DFT results

We ran PBEsol on Pt3La2Si (space group Pmm2) (remark: without LO-TO splitting) and found that its highest Γ-point phonon frequency is 361 cm^-1.
When HgNaKTe2 (space group I-4m2) is calculated with WC, the bulk elastic modulus is 23 GPa.
We ran r2SCAN+rVV10 on PbIn2Br2I2 (space group C2/m) and found that its E_f is -0.91 eV/atom.
When MoW2Nb3 (space group P2/m) (+2.25% [001] uniaxial strain, lateral dimensions fixed) is calculated with r2SCAN+SOC, the DOS near EF (about ±0.2 eV) is 0.665 states/eV per atom.
We ran HSE06 on SnNi4Ag (space group F-43m) and found that its DOS near EF (about ±0.2 eV) is 0.647 states/eV per atom, its elastic tensor component C11 is 175.5 GPa, its elastic tensor component C12 is 144.1 GPa and its elastic tensor component C44 is -0.06 GPa.
When PdMoTi (space group P4/nmm) (at the lattice parameters of VMoPd) is calculated with HSE06, the calculated band gap is 0.00 eV.
When Cu3N (cubic anti-ReO3, Pm-3m) is measured, the highest zone-centre phonon is 629.1 cm⁻¹ (film, FTIR reflectivity and transmissivity). We ran PBEsol+U on copper nitride (space group Pm-3m) (biaxial ε∥ = +0.75%, (001) plane) (remark: without LO-TO splitting) and found that its highest Γ-point phonon frequency is 692 cm^-1.
We ran PBEsol on AgKCsAs (space group Ama2) and found that its electron effective mass m* is 0.27 m₀.
We ran r2SCAN+D3(BJ) on RaP2O6 (space group P-31m) and found that its calculated Eg^dir is 5.261 eV.
We ran r2SCAN on CuVTa2 (space group P42/mmc) and found that its density is 12.72 g/cc, its mean nearest-neighbour distance is 2.558 angstrom, its unit cell dimension a is 5.034 angstrom, its c-axis length is 4.909 angstrom and its avg. distance from Ta to its 14 NNs is 2.899 angstrom.
When Sr6SeTe3S2 (space group C2) is calculated with PBEsol, the density is 4.579 g/cc, the mean nearest-neighbour distance is 3.077 angstrom, the unit cell dimension a is 7.769 angstrom, the unit-cell edge length b is 13.46 angstrom, the c-axis length is 7.763 angstrom and the ∠(a, c) of the conventional cell is 110.1 degrees.
We ran r2SCAN on Pt3IrSi2 (space group P-4m2) (remark: without LO-TO splitting) and found that its highest Γ-point phonon frequency is 432 cm^-1.
When ordered Sn0.2Ge0.1Si0.7 (space group Imm2) is calculated with PBEsol, the Debye characteristic temperature from elastic data is 416.2 K.
When Ti2PbSnO6 (space group I4mm) is calculated with PBEsol, the E_f is -2.37 eV/atom.
We ran HSE06+D3 on bismuth selenobromide (space group P21/m) and found that its average volume per atom is 32.8 Å^3/atom.
When TaNbZr2N4 (space group Pmm2) is calculated with PBEsol, the Debye characteristic temperature from elastic data is 618.3 K.
We ran BEEF-vdW on ordered IrGa0.5Al0.5 (space group P4/mmm) and found that its average volume per atom is 14.1 Å^3/atom.
When MgSbS2Cl (space group C2/m) is calculated with mBEEF, the directionally averaged hole effective mass (harmonic mean) is 2.145 m₀.
When In5As4Sb (space group I-4) is calculated with PBEsol, the average volume per atom is 29.4 Å^3/atom.
When Pt2CsFr3H4 (space group Amm2) (biaxial ε∥ = +1.5%, (100) plane) is calculated with HSE06 (remark: without LO-TO splitting), the highest Γ-point phonon frequency is 1941 cm^-1.
We ran rev-vdW-DF2+SOC on SnMn2S4 (space group Cmmm) ([010], [100] shear strain component = +0.75%) and found that its largest local spin magnetic moment μ_spin is 4.161 μB and its largest absolute orbital contribution to an atom's magnetic moment is 0.007 μB.
We ran LDA on Pb3Te4 (space group R-3m) and found that its average volume per atom is 32.0 Å^3/atom.
We ran r2SCAN on AgY2NaSe4 (space group P2/m) and found that its unit cell dimension a is 7.144 angstrom, its unit-cell edge length b is 4.132 angstrom, its c-axis length is 7.148 angstrom, its density is 5.226 g/cc, its mean nearest-neighbour distance is 2.888 angstrom and its ∠(a, c) of the conventional cell is 109.8 degrees.
We ran HISS on SnAuSr (space group P4/nmm) (at the lattice parameters of SrRhSn) and found that its calculated band gap is 0.00 eV.